When ZnTi₅ (#187) (keeping the MgTi₅ lattice) is calculated with r²SCAN+SOC, the density of states within about 0.2 eV of the Fermi level is 0.882 states/eV per atom.
When AgNi₂Si (#140) is calculated with DFT-r2SCAN, the formation energy is 0.0 eV/atom.
We ran DFT-PBEsol on La₄Se₃O₄ (#38) (under biaxial strain of -1.6% in the (010) plane) (remark: doubtful: the k-mesh, or the interpolation on it, may be too coarse) and found that its mean electronic relative permittivity is 11.64.
When Mg₃ZnO₄ (#187) (under biaxial strain of -0.75% in the (0001) plane) is calculated with DFT-r2SCAN, the energy relative to the unstrained cell is 1.167 meV/atom and the mean in-plane stress, positive in tension is -2.123 GPa.
When TiAl₂ (#194) (keeping the ScAl₂ lattice) is calculated with revTPSS (remark: doubtful: the average over energy may be far from the value at the Fermi level itself, and can even change the other way), the density of states within about 0.4 eV of the Fermi level is 0.567 states/eV per atom.
We ran PBEsol+D3(BJ) on NaSbSe₂ (#166) (under biaxial strain of +0.75% in the (112̄0) plane) and found that its energy relative to the unstrained cell is 0.749 meV/atom and its mean in-plane stress, positive in tension is 0.640 GPa.
When Hf2TaZr3N6 (R32) is calculated with DFT-HSE06, the computed band gap is 0.0 eV.
When Sb₄Se₄TeS (#10) ((001) biaxial strain, ε_∥ = -1.5%, ε_⊥ = 0) is calculated with DFT (LDA) (remark: doubtful: the gap is so narrow that the bands may be crossed or inverted), the computed smallest direct gap is 0.288 eV.
We ran DFT-r2SCAN on Mg3Zn2HgS6 (P3m1) and found that its volume is 22 Å³/atom.
We ran DFT-PBEsol on TiTaAl₆ (#12) and found that its phonon-limited resistivity at 300 K is 17 μΩ cm.
When magnesium telluride (#136) is calculated with DFT-PBEsol, the volume is 35 Å³/atom. When MgTe (P63mc) is measured, the volume is 32.42 Å³/atom (diffraction).
We ran BEEF-vdW on WPd₃ (#194) and found that its volume is 15 Å³/atom.